Computed values

1. Pb2CdO2I2, fluorine incorporated on the oxygen sublattice in a sheet, 1 in 10: PBEsol vacuum work function 3.00 eV
2. MnFe3Co (space group Imm2), (110) surface, 4.0 Å film: HSE06 (remark: doubtful) vacuum work function 4.73 eV
3. cadmium(II) iodide (CdI2) (space group C2/m, #12): HSE06+D3 mean atomic volume 37.2 Å3/atom [observed: CdI2 (P3m1): volume = 35.47 Å³/atom (diffraction)]
4. KRhTe2 (space group P-3m1, #164), (10-10) surface, 17.7 Å film: TM (remark: doubtful: it includes the strain energy of another functional's geometry) surface formation energy 0.53 J/m2
5. SrPb2Te3 (space group P-3m1, #164), neutral tellurium-site vacancy (next to 3 Pb and 3 Sr), 24-atom cell, from the pure elements: r2SCAN ΔEf 3.21 eV
6. MgHf4InC2 (space group P-6m2, #187): HSE06 DOS within ~0.4 eV of EF 0.343 states/eV per atom
7. ordered In0.5Ga1.5NAs (space group Pm, #6), neutral gallium-site vacancy (site 1 of 3), 32-atom cell: r²SCAN+SOC DOS within ~0.4 eV of EF 0.126 states/eV per atom
8. RuIr4 (space group I4/m, #87), (100) surface, 6.0 Å film: LDA computed Eg 0.00 eV
9. pseudobrookite magnesium dititanate, gallium incorporated on the magnesium sublattice, 16.7% Ga: HSE06 (remark: doubtful: a hybrid seldom loses a moment, so this one has probably kept a false state from its start) computed width of the largest electronic gap close to EF 4.410 eV, computed occupied-unoccupied gap 0.000 eV, total spin moment per cell 0.000 μ_B, largest on-site spin moment 0.000 μ_B [observed: undoped MgTi2O5 (Cmcm): band gap = 3.6 eV (298 K)]
10. Ni6SnTe2 (space group I4mm, #107), (100) surface, 7.5 Å film: HSE12s (remark: doubtful: it includes the strain energy of another functional's geometry) surface formation energy 1.13 J/m2
11. GeCr2VSeS5 (space group P1, #1): PBEsol DOS within ~0.4 eV of EF 0.420 states/eV per atom, spin polarisation of the electronic states near the Fermi level 60.00 %, largest on-site spin moment 2.598 μ_B, E_mix (ref. GeCr2VSe6 and GeCr2VS6, both R3) 9.655 meV/atom
12. TiAl2 (space group Cmmm), V substituting for Al (site 1 of 3), 1 in 24: PBEsol (remark: doubtful) total spin moment per cell 0.186 μ_B
13. Mg3Y4Ir (space group P4/mmm, #123), neutral yttrium-on-iridium antisite, 32-atom cell: HSE06 DOS within ~0.4 eV of EF 0.685 states/eV per atom
14. Fe2PtAl3 (space group P4/mmm, #123): LDA DOS within ~0.2 eV of EF 0.737 states/eV per atom, spin polarisation of the electronic states near the Fermi level -40.35 %, largest on-site spin moment 0.272 μ_B
15. CsTlBr2 (space group R-3m, #166), neutral cesium-on-thallium antisite, 28-atom cell, from the pure elements: r²SCAN+rVV10 (remark: doubtful: it includes the strain energy of another functional's geometry) ΔEf -2.26 eV
16. Sc2AsPO8 (space group Amm2, #38): PBEsol computed Eg 3.16 eV
17. Bf-titanium monoboride: HSE06 computed Eg 0.00 eV [observed: TiB (Pnma): band gap = 0 eV (a metal, no gap)]
18. β-TaNO (space group P21/c, #14), hafnium incorporated on the tantalum sublattice, 1 in 8: r2SCAN cell parameter a 5.001 Å, cell parameter along the b axis 5.089 Å, c lattice constant 5.160 Å, mean dopant-site bond length (CN = 7) 2.164 Å, change in average atomic volume 1.205 %
19. hP16-WB3 (space group P63/mmc), neutral W vacancy (site 2 of 2), 48-atom cell, B-rich: PBEsol ΔEf 4.01 eV
20. Cd4SnSe5 (space group I4/mmm, #139): HSE06 DOS within ~0.2 eV of EF 0.091 states/eV per atom
21. Pt2Ag3 (space group I4/mmm, #139), (001) surface, 10.3 Å film: v2-sregTM vacuum work function 4.57 eV
22. Co6PtNi2Al3 (space group C2/m, #12), neutral cobalt-site vacancy (next to 4 Al, 4 Co, 3 Ni and 1 Pt), 24-atom cell, from the pure elements: MACE-MPA-0 (machine-learned potential) ΔEf 1.13 eV
23. La5NiTe2 (space group Pbam, #55), (010) surface, 12.5 Å film: HSE06 DOS within ~0.2 eV of EF 0.734 states/eV per atom
24. CaYIr, thin (110)-oriented layer, about 7 Å thick: LDA conduction band minimum below the vacuum level 3.29 eV